Simulation summary

| Formula | Space group | System | Method | Volume [A^3/atom] | lab value |
|---|---|---|---|---|---|
| B2 NiAl | Pm-3m | - | PBEsol | 11.7 | volume 11.96 Å³/atom (diffraction) |
| Nb2AlC MAX phase | - | under uniaxial strain of +1.2% in the [0001] direction | PBE | 14.7 | - |
| CuAl5 | P2/m | - | EAM (force field) | 15.9 | - |
| white tin (Sn) | - | (001) plane strained biaxially by -2.4% | PET-OMAD-S (machine-learned potential) | 25.9 | unstrained Sn (I41/amd): volume 27.06 Å³/atom (298 K, diffraction) |
| rock-salt KF | - | - | PBEsol | 18.5 | volume 19.11 Å³/atom (diffraction) |
| MgZnSSe | P3m1, No. 156 | - | PET-OMat-S (machine-learned potential) | 23.4 | - |
| magnesite (MgCO3) | - | (0001) plane strained biaxially by -0.5% | PBE+D4 | 9.6 | unstrained MgCO3 (R-3c): volume 9.31 Å³/atom (297 K, diffraction) |
| Sc3AlN4 | Pm-3m | - | LDA | 10.4 | - |